Simulation summary

monoclinic Sr2Cu2MgZrSe6 (P21/c) was studied in r2SCAN, where its volume equals 22.8 Å³/atom.

Cs3Al2H3F6 (P63/m) was studied in PBEsol's bands and phonons, by Fröhlich's formula, where its Fröhlich coupling α of the more strongly coupled carrier equals 26.5.

tetragonal In3Ga4Al5As12 (I-4) was studied in HSE06, where its theoretical band gap equals 1.63 eV.

The (11-21) facet of hexagonal LaNi2Al3 (P6/mmm) (no spin) was studied in r2SCAN, where its surface energy equals 1.47 J/m2.

Within HSE06, Ra2P2S6 (P21/c) is found to have a theoretical band gap of 4.17 eV.

He in an interstitial position (He_i) in trigonal calcium metatantalate (P-31m) was studied in r2SCAN, where its binding energy of one added He atom equals -0.75 eV and its volume that one added He atom takes up equals 2.2 Å³.

orthorhombic Ba2CaGa2N4 (Pnna) was studied in r²SCAN+U ΔSCF, scaled to measurement, where its estimated energy of Ce³⁺'s lowest 4f-5d absorption equals 2.36 eV.

trigonal molybdenum sulfoselenide (P3m1) was studied in r²SCAN+rVV10, where its formation energy equals -0.86 eV/atom.

Substitutional Zn on the In site (Zn_In) in tetragonal Cd5In6Al4S20 (I-4) was studied in r²SCAN+rVV10, against HSE06's band edges, where its defect's donor level, below the conduction-band bottom equals 2.25 eV, its dopant acceptor level above the valence-band top equals 0.99 eV and its defect's deepest level, from the nearer band edge equals 0.99 eV.

Within r2SCAN, Li2CaLuMgGaN4 (P21/m) is found to have a density of 5.42 g/cm³, an energy above competing phases of 40 meV/atom and a cohesive energy of 4.37 eV/atom.

rhombohedral AlSiS3 (R-3) was studied in r²SCAN+rVV10, where its shear modulus equals 27 GPa and its Young's modulus equals 68 GPa.

tetragonal CsHg2Cl2 (P4/mmm) was studied in r²SCAN+rVV10, where its net magnetic moment equals 0.00 μB/atom.

Within r2SCAN, orthorhombic TaCoB (Pnma) is found to have a shear modulus of 176 GPa and a Young's modulus of 439 GPa.

tetragonal NaBa4O4 (I4/m) was studied in r2SCAN (remark: the magnetic order is undecided), where its largest atomic moment equals 0.05 μB and its magnetisation equals 0.05 T.

Within HSE06, orthorhombic BeGeN2 (Pna21) is found to have a theoretical least direct gap of 5.03 eV. Measurements on BeGeN2 (Pmc21) find a band gap of 4.9 eV (powder, diffuse reflectance).

Within r2SCAN, monoclinic Ba3GeI2 (C2/m) is found to have a shear modulus of 12 GPa and a Young's modulus of 29 GPa.

The (0001) facet of trigonal Zr16Al4C13S7 (P3m1) was studied in r2SCAN, where its surface energy equals 0.14 J/m2.

The (010) facet of orthorhombic Zn2OH(OH) (Pmn21) was studied in r2SCAN, where its surface energy equals 0.51 J/m2.

Within r2SCAN, monoclinic Pr2Ti3O9 (C2) is found to have a formation energy of -3.49 eV/atom.

Ge2SeS (R3m) was studied in r²SCAN+rVV10, where its net magnetic moment equals 0.00 μB/atom.

The (100) surface of Sr2ZrSiO6 (Fm-3m) was studied in r2SCAN, where its surface energy equals 1.29 J/m2.

hexagonal ZrRuB (P-62m) was studied in r2SCAN, where its net magnetic moment equals 0.00 μB/atom.

SrCa3CdO5 (Cm) was studied in HSE06, where its theoretical least direct gap equals 4.42 eV.

Within r²SCAN+rVV10, hexagonal Ir2N (P63/mmc) is found to have a formation energy of 0.96 eV/atom.